orthorhombic Li1 Sb1 Sr1 (No. 62) by HSE06 → cell volume per atom 27.4 Å^3/atom [measured: volume 27.29 Å³/atom (diffraction)]
monoclinic Fe1 O6 Pb2 V1 (No. 6) by r²SCAN+U → cell volume per atom 13.4 Å^3/atom
hexagonal Na1 Nb1 Se2 (No. 194) by HSE06 → cell volume per atom 20.2 Å^3/atom [measured: volume 20.10 Å³/atom (diffraction)]
monoclinic Fe1 P1 S1 (No. 14) by r2SCAN → cell volume per atom 13.2 Å^3/atom
AgSnF5 (I-4) by r²SCAN+rVV10 → cell volume per atom 15.4 Å^3/atom
triclinic BiTaO4 by r2SCAN → cell volume per atom 13.6 Å^3/atom [measured: BiTaO4 (Pnna): volume 13.72 Å³/atom (diffraction)]
trigonal Al1 Li1 O6 Te2 (No. 156) by PBEsol → cell volume per atom 13.2 Å^3/atom
PbSb2O6-type SrSb2O6 by HSE06 → cell volume per atom 14.5 Å^3/atom [measured: volume 14.35 Å³/atom (294 K, diffraction)]
monoclinic double perovskite Sr2LuTaO6 by r2SCAN → cell volume per atom 13.8 Å^3/atom
orthorhombic Li10 O15 Si3 Ti2 (No. 36) by r2SCAN → cell volume per atom 10.2 Å^3/atom
cubic As1 Fr2 I6 Na1 (No. 225) by r2SCAN → cell volume per atom 43.8 Å^3/atom
cubic Ca1 Si1 Y3 (No. 221) by PBE → cell volume per atom 34.3 Å^3/atom
cubic Be5 Rh1 (No. 216) by r2SCAN → cell volume per atom 8.7 Å^3/atom
orthorhombic Ag2 Br4 Pb1 (No. 66), NSP calculation by r2SCAN → cell volume per atom 29.8 Å^3/atom
orthorhombic Ac1 Cr1 S3 (No. 74) by r²SCAN+rVV10 → cell volume per atom 20.9 Å^3/atom
rhombohedral Al1 Cu1 O2 (No. 166) by r2SCAN → cell volume per atom 9.2 Å^3/atom [measured: volume 10.04 Å³/atom (diffraction)]
tetragonal Hg1 Nb4 (No. 139) by r²SCAN+rVV10 → cell volume per atom 18.3 Å^3/atom
tetragonal Ba2 O1 Se1 (No. 129) by HSE06+D3 → cell volume per atom 28.0 Å^3/atom
rhombohedral Ag2 O6 Te1 Zr1 (No. 148) by r2SCAN → cell volume per atom 12.3 Å^3/atom
rhombohedral C1 Mg2 N4 Ti3 (No. 166) by r2SCAN → cell volume per atom 9.9 Å^3/atom
CuCd2I5 (P21/m) by r²SCAN+rVV10 → cell volume per atom 34.0 Å^3/atom
NO2Cl (P21) by optB86b-vdW → cell volume per atom 18.1 Å^3/atom
monoclinic Ba1 O5 Ti2 (No. 5) by r2SCAN → cell volume per atom 12.8 Å^3/atom [measured: volume 12.70 Å³/atom (293 K, diffraction)]
chalcopyrite TlCuTe2 by r²SCAN+rVV10 → cell volume per atom 30.9 Å^3/atom
rhombohedral H3 V2 Zr1 (No. 166) by r2SCAN → cell volume per atom 9.6 Å^3/atom
trigonal Ge1 I2 Sn1 Te1 (No. 156) by r²SCAN+rVV10 → cell volume per atom 34.4 Å^3/atom
tetragonal Sc1 Zr1 (No. 123) by PBEsol → cell volume per atom 22.5 Å^3/atom
PbFCl-type CaHCl (No. 129) by rev-vdW-DF2 → cell volume per atom 16.3 Å^3/atom [measured: volume 16.96 Å³/atom (diffraction)]
orthorhombic Cs2 Hf1 S2 Se1 (No. 63) by r²SCAN+rVV10 → cell volume per atom 33.6 Å^3/atom
cubic perovskite CsCaF3 (No. 221) by r²SCAN+rVV10 → cell volume per atom 18.1 Å^3/atom
Bi2Si2O7 (C2/m) by HSE06 → cell volume per atom 13.9 Å^3/atom
cubic Be2 Ir1 Ti1 (No. 225) by r2SCAN → cell volume per atom 11.3 Å^3/atom